DFT results

## chalcopyrite ZnGeP2 (No. 122), +3% uniaxial strain along [110]
r2SCAN0 results
calculated energy gap: 2.57 eV
experimental value: unstrained ZnGeP2 (chalcopyrite, I-42d): band gap = 2.2 eV (298 K)

## ScIn2Al2N5 (No. 160)
HSE06 results
calculated smallest valence-to-conduction band gap at the same k-point: 1.882 eV

## Cr2Ga2SeS5 (No. 8), no spin
HSE06 results
calculated energy gap: 0.00 eV

## 4H-GeC, -4.5% uniaxial strain along [0001], other dimensions held
RS-DDH results
calculated energy gap: 2.65 eV

## Cs2ZnS2 (No. 72)
r2SCAN results
heat of formation: -1.27 eV/atom

## La2NiPtO6 (No. 12), spins up-up-down
LMBJ results
magnetic moment: 0.07 μB per atom

## 3R-AgGaO2, +2.25% biaxial strain in the (0001) plane
HSE06 results
V/N: 12.5 Å^3/atom
experimental value: unstrained AgGaO2 (Pna21): volume = 13.59 Å³/atom (293 K, diffraction)

## Y2Sb (No. 129)
PET-MAD-S 1.6 (machine-learned potential) results
V/N: 28.5 Å^3/atom

## Sn2Zn3Se3Te2 (No. 166)
HSE06 results
average DOS within approximately ±0.2 eV of the Fermi level: 0.093 states/eV per atom

## ZrNbAg12Sb2 (No. 139), on the lattice of ZrNbPd12Sb2
vdW-DF-cx results
calculated energy gap: 0.00 eV

## Li2Au2SeS (No. 12), +1% biaxial strain in the (010) plane, other dimensions held
r2SCAN results
strain energy E_s: 0.804 meV per atom
mean in-plane normal stress in the tension-positive convention: 0.626 GPa

## HfZrTi2Si8 (Pm)
r2SCAN results
V/N: 15.4 Å^3/atom

## CdTiTeO6 (P-31c)
r2SCAN results
V/N: 12.4 Å^3/atom

## Sc2Ni3 (No. 64)
PBEsol results
θ_D^el: 346.8 K

## Ru3Ge (No. 194)
WC results
calculated energy gap: 0.00 eV

## In7GaP5As3 (No. 156)
PBEsol results
heat of formation: -0.20 eV/atom